1. TeBr3 [Cm, #8], at 1.5 GPa: rVV10 lowest q = 0 optical phonon frequency ν_opt (minus sign if imaginary) 38.17 cm-1
2. TaTiGe [Fmmm, #69]: PET-MAD-S 1.6 (machine-learned potential) lowest q = 0 optical phonon frequency ν_opt (minus sign if imaginary) 74.38 cm-1
3. LaCuIn [P63/mmc]: MACE-MPA-0 (machine-learned potential) lowest q = 0 optical phonon frequency ν_opt (minus sign if imaginary) -27.15 cm-1
4. ilmenite-type ZnTiO3: PBEsol lowest q = 0 optical phonon frequency ν_opt (minus sign if imaginary) 135.2 cm-1, average high-frequency dielectric constant 5.903, mean long-wavelength refractive index 2.430, optical anisotropy Δn (n_e − n_o) -0.237
5. InGaAs2 [Cm], +1.5% biaxial strain in the (001) plane, other dimensions held: MACE-MPA-0 (machine-learned potential) lowest q = 0 optical phonon frequency ν_opt (minus sign if imaginary) 49.27 cm-1
6. SnSe [P3m1], on the lattice of GeSe: r2SCAN+rVV10 lowest q = 0 optical phonon frequency ν_opt (minus sign if imaginary) 154.9 cm-1
7. BaSrH3I [C2/m, #12], in the BaSrH3Br lattice: r2SCAN lowest q = 0 optical phonon frequency ν_opt (minus sign if imaginary) 58.64 cm-1, average high-frequency dielectric constant 4.447, mean long-wavelength refractive index 2.109
8. NaSbSe2 [R-3m, #166], in the NaGdSe2 lattice: MACE-MPA-0 (machine-learned potential) lowest q = 0 optical phonon frequency ν_opt (minus sign if imaginary) 60.68 cm-1
9. B2PAs [Pmc21, #26], biaxially strained by +1.2% in the (001) plane: HSE06 lowest q = 0 optical phonon frequency ν_opt (minus sign if imaginary) 146.2 cm-1
10. HfVPtS6 [P3m1], on the lattice of HfNbPtS6: rVV10 lowest q = 0 optical phonon frequency ν_opt (minus sign if imaginary) -156.4 cm-1
11. KFeO3 [R3, #146]: MACE-MPA-0+D3(BJ) (machine-learned potential) lowest q = 0 optical phonon frequency ν_opt (minus sign if imaginary) 118.3 cm-1
12. CuAl [P6/mmm, #191]: PBEsol lowest q = 0 optical phonon frequency ν_opt (minus sign if imaginary) 70.62 cm-1
13. BP [R-3m, #166]: r2SCAN lowest q = 0 optical phonon frequency ν_opt (minus sign if imaginary) 212.3 cm-1, average lattice thermal conductivity at room temperature 361.5 W/(m·K), in-plane (⊥ c) lattice thermal conductivity at room temperature 388.8 W/(m·K), c-axis lattice thermal conductivity at room temperature 307.0 W/(m·K), isotopically pure lattice thermal conductivity κ_pure at room temperature, averaged over x, y and z 398.4 W/(m·K) [measured: BP (F-43m): thermal conductivity 350 W/(m K) (300 K), thermal conductivity 490 W/(m K) (295 K, time-domain thermoreflectance), thermal conductivity 490 W/(m K)]
14. ordered RbBr0.5I0.5 [R-3m, #166]: optB88-vdW lowest q = 0 optical phonon frequency ν_opt (minus sign if imaginary) 63.66 cm-1
15. HfZr2Ru3 [P4/mmm, #123]: PBEsol lowest q = 0 optical phonon frequency ν_opt (minus sign if imaginary) 79.53 cm-1, ρ_ph(300 K) in the ab plane 6.271 μΩ-cm, phonon-limited resistivity along the c axis at room temperature 6.888 μΩ-cm, λ 0.162, electronic MFP λ_e (T = 300 K) 34.53 nm
16. Ta2HfMoP4 [P3m1, #156]: PET-MAD-S 1.6 (machine-learned potential) lowest q = 0 optical phonon frequency ν_opt (minus sign if imaginary) 90.13 cm-1
17. NaTaO3 [R-3]: PBEsol lowest q = 0 optical phonon frequency ν_opt (minus sign if imaginary) 112.0 cm-1, average lattice thermal conductivity at room temperature 4.704 W/(m·K), in-plane (⊥ c) lattice thermal conductivity at room temperature 5.889 W/(m·K), isotopically pure lattice thermal conductivity κ_pure at room temperature, averaged over x, y and z 4.705 W/(m·K)
18. LiFeBr4 [I-4]: HSE06 lowest q = 0 optical phonon frequency ν_opt (minus sign if imaginary) 30.19 cm-1
19. ordered AlP0.25As0.75 [P3m1, #156]: r2SCAN lowest q = 0 optical phonon frequency ν_opt (minus sign if imaginary) 63.42 cm-1, average lattice thermal conductivity at room temperature 56.18 W/(m·K), in-plane (⊥ c) lattice thermal conductivity at room temperature 63.68 W/(m·K), c-axis lattice thermal conductivity at room temperature 41.19 W/(m·K), isotopically pure lattice thermal conductivity κ_pure at room temperature, averaged over x, y and z 56.18 W/(m·K)
20. Lu2TaBiO8 [C2]: PBEsol lowest q = 0 optical phonon frequency ν_opt (minus sign if imaginary) 83.98 cm-1, average high-frequency dielectric constant 5.836, mean long-wavelength refractive index 2.416
21. Au2GeSe3 [Imm2]: HSE06 lowest q = 0 optical phonon frequency ν_opt (minus sign if imaginary) -37.62 cm-1
22. MnAl2Si [P63/mmc, #194]: HSE06 lowest q = 0 optical phonon frequency ν_opt (minus sign if imaginary) 162.6 cm-1
23. TiRh5 [Cmmm], +1% uniaxial strain along [001]: HSE06 lowest q = 0 optical phonon frequency ν_opt (minus sign if imaginary) 128.2 cm-1
24. scheelite-type SrMoO4 [I41/a, #88], biaxially strained by +1.5% in the (100) plane: r2SCAN lowest q = 0 optical phonon frequency ν_opt (minus sign if imaginary) 94.27 cm-1, average high-frequency dielectric constant 3.417, mean long-wavelength refractive index 1.849 [measured: unstrained SrMoO4 (I41/a): refractive index 1.91 (at 589 nm)]